DFT results

At the PBEsol level, Mo2RhNi (P4/mmm) shows a density of states within about 0.2 eV of the Fermi level of 0.848 states/eV per atom, a mean Fermi velocity of 3.467 10⁵ m/s, a shear modulus (Hill average) of 124.8 GPa, a Young's modulus (Hill average) of 325.7 GPa, an elastic constant C11 of 361.8 GPa and an elastic constant C12 of 253.8 GPa.
According to HSE06, Ir4Ga3Ge (P4/mmm) has a density of states within about 0.2 eV of the Fermi level of 0.247 states/eV per atom.
At the r²SCAN level, Hf4AsSnN2 (P-6m2) shows a density of states within about 0.2 eV of the Fermi level of 0.279 states/eV per atom.
At the HSE06 level, Cu3In2Ge (P6/mmm) (using the Ni3In2Ge cell parameters) shows a density of states within about 0.2 eV of the Fermi level of 0.281 states/eV per atom.
At the LDA level, NiSi (nickel monosilicide) (P2_13) (using the NiGe cell parameters) (remark: doubtful: the average over energy may be far from the value at the Fermi level itself, and can even change the other way) shows a density of states within about 0.2 eV of the Fermi level of 0.381 states/eV per atom.
According to r2SCAN+D3(BJ), Sn2Ge4SiC (Fmm2) (+2.4% strain along the [001] axis, no transverse cell relaxation) has a density of states within about 0.2 eV of the Fermi level of 0.035 states/eV per atom.
According to WC, SrCuGe (P-6m2) has a density of states within about 0.2 eV of the Fermi level of 0.601 states/eV per atom and a mean Fermi velocity of 4.869 10⁵ m/s.
Measurements on unstrained FeAl (Pm-3m) find an ordered moment of 0 μB (for Fe). According to LDA, FeAl (iron monoaluminide) (Imma) (+3% isotropic strain within the (001) plane) has a density of states within about 0.2 eV of the Fermi level of 0.843 states/eV per atom, a mean Fermi velocity of 2.872 10⁵ m/s, a spin polarisation near the Fermi level of -45.87 % and a largest spin moment on one atom of 1.911 μB.
According to rev-vdW-DF2, ordered Ti0.2Zr0.8 (I4/m) has a density of states within about 0.2 eV of the Fermi level of 1.534 states/eV per atom.
At the HSE06 level, Ni5Au (P4/mmm) (remark: doubtful: the run may have ended in a false, metastable or unconverged electronic or spin state) shows a density of states within about 0.2 eV of the Fermi level of 0.358 states/eV per atom and a spin polarisation near the Fermi level of -40.35 %.
According to LDA, SrPd2In (P6_3/mmc) has a density of states within about 0.2 eV of the Fermi level of 0.447 states/eV per atom.
At the r²SCAN level, α-tungsten diphosphide shows a density of states within about 0.2 eV of the Fermi level of 0.269 states/eV per atom.